DFT results

Task: estimate the PBE+D3(BJ) result for the (11-20) surface of CuPt-ordered InGaSb2 (R3m) (4.4 Å film) (remark: doubtful: it includes the strain energy of another functional's geometry).
Answer: surface energy γ 0.49 J m⁻²

Q: What does LDA give for Sr2ZrTiO6 (Fm-3m)?
A: The frequency of the highest optical mode at Γ in the computed cell is 869.5 cm-1.

Task: estimate the HSE06 result for InGaP2 (P3m1).
Answer: computed largest eigenvalue gap in the neighborhood of the Fermi level 1.576 eV and computed ε(lowest unoccupied) − ε(highest occupied) 1.576 eV
In the lab, InGaP2 (alloy, F-43m) shows a band gap of 1.9 eV (295 K).

Q: What does r²SCAN give for a neutral copper-on-palladium antisite defect (Cu_Pd) in Cu7Pd (Pmmm, No. 47) (cell size N_atoms = 32)?
A: The electronic DOS in a window of about ±0.4 eV centered on the Fermi energy is 0.276 states/eV per atom.